{"formula": "tetragonal SiS2", "case": "under +3.6% shear between [110] and [001]", "xc": "r²SCAN", "energy relative to the unstrained cell [meV/atom]": 3.287, "shear stress [GPa]": 1.310}
{"formula": "Ti6CuRhPt4", "sg": "Pmmm", "xc": "r²SCAN", "density of states within about 0.4 eV of the Fermi level [states/eV per atom]": 0.998, "energy relative to the I4/mmm order [meV/atom]": -2.014}
{"formula": "Nb3SnS5Se3", "sg": "P3m1", "xc": "r²SCAN+rVV10", "density [g/cm³]": 5.115, "mean distance to the nearest neighbour [Å]": 2.543, "lattice constant a [Å]": 3.514, "lattice constant c [Å]": 24.12, "mean distance from the Nb site to its 6 nearest neighbours [Å]": 2.520}
{"formula": "ordered Sr2.5Ca0.5Mg2", "sg": "P4/mmm", "xc": "PBEsol", "formation energy [eV/atom]": -0.04}
{"formula": "YTaO4", "sg": "P-4m2", "xc": "SevenNet-0 (machine-learned potential)", "volume [Å³/atom]": 11.6, "observed": "YTaO4 (P2/c): volume 12.21 Å³/atom (diffraction)"}
{"formula": "V3B4", "sg": "Immm", "case": "uniaxial strain ε = -3% along [001]", "xc": "optB88-vdW", "density of states within about 0.2 eV of the Fermi level [states/eV per atom]": 0.417}
{"formula": "C22H18B2", "sg": "P21/c", "case": "at 8 GPa", "xc": "LDA", "calculated band gap [eV]": 1.54}
{"formula": "Sn5Se6", "sg": "R-3m", "xc": "SCAN+rVV10", "density of states within about 0.4 eV of the Fermi level [states/eV per atom]": 0.395}
{"formula": "PbGe14Si", "sg": "P3m1", "case": "at 3 GPa", "xc": "r²SCAN", "density of states within about 0.4 eV of the Fermi level [states/eV per atom]": 0.102}
{"formula": "C5H4N2Se2", "sg": "P21/m", "case": "at 0.5 GPa", "xc": "rVV10", "volume [Å³/atom]": 11.7}
{"formula": "Pb7SSe5Te", "sg": "R3m", "xc": "r²SCAN", "remark": "doubtful", "hole mass (harmonic mean over directions) [m_e]": 0.141}
{"formula": "Lu2NO", "sg": "R-3m", "xc": "SevenNet-l3i5 (machine-learned potential)", "formation energy [eV/atom]": -2.46}
{"formula": "HfNbPtS6", "sg": "P3m1", "case": "uniaxial strain ε = +1% along [11-20]", "xc": "LDA", "calculated band gap [eV]": 0.00}
{"formula": "ZrNb2C2", "sg": "Immm", "xc": "PBEsol+DMFT", "largest lasting moment of a d shell in the paramagnet [μB]": 0.055, "largest instantaneous moment of a d shell [μB]": 1.673, "mass enhancement of the quasiparticles": 1.058}
{"formula": "Cu2CdSiSe2Te2", "sg": "C2", "case": "uniaxial strain ε = -2% along [001]", "xc": "HSE06", "longest distance from Te to its first shell of neighbours [Å]": 2.822, "mean transverse strain [%]": 0.774}
{"formula": "MnFe2PdPt2", "sg": "P4mm", "case": "on the lattice of MnFe2PdNi2", "xc": "PBEsol", "transverse speed of sound in a polycrystal [km/s]": 3.211, "elastic Debye temperature [K]": 467.4}